Calculated properties

According to vdW-DF-cx, beta-NaBH4 (P42/nmc, tetragonal) has a G (polycrystalline average) of 11.7 GPa, an isotropic Young's modulus of 29.5 GPa and an aggregate Poisson's ratio of 0.257. According to RPBE, face-centered cubic Ag has a G (polycrystalline average) of 23.5 GPa, an isotropic Young's modulus of 63.9 GPa, an aggregate Poisson's ratio of 0.357, an elastic constant C11 of 91.6 GPa, an elastic constant C12 of 65.8 GPa and an elastic constant C13 of 65.8 GPa. In the lab, it shows a shear modulus of 30 GPa (fcc), a Young's modulus of 83 GPa (polycrystal, annealed, commercial purity), a Poisson's ratio of 0.37 (fcc, annealed), a C11 of 124 GPa (single crystal, 300 K) and a C12 of 90.7 GPa (fcc, single crystal, 298 K, adiabatic). According to PBEsol, pyrite-type MnS2 has a G (polycrystalline average) of 110 GPa, an isotropic Young's modulus of 270 GPa, an aggregate Poisson's ratio of 0.224, an elastic constant C11 of 389 GPa, an elastic constant C12 of 50.3 GPa and an elastic constant C13 of 50.3 GPa. At the rVV10 level, cubic perovskite KMnF3 (Pm-3m) shows a G (polycrystalline average) of 28.1 GPa, an isotropic Young's modulus of 74.3 GPa, an aggregate Poisson's ratio of 0.321, an elastic constant C11 of 120 GPa, an elastic constant C12 of 43.7 GPa and an elastic constant C13 of 43.7 GPa. As measured, KMnF3 (Pm-3m) has a shear modulus of 32.5 GPa (VRH average of elastic constants of Aleksandrov et al.), a Poisson's ratio of 0.294 (cubic perovskite, 298 K, Hill average of single-crystal elastic constants, ultrasonic pulse), a C11 of 114.6 GPa (cubic, single crystal, Brillouin scattering) and a C12 of 39.7 GPa (perovskite, 293 K, sound velocity).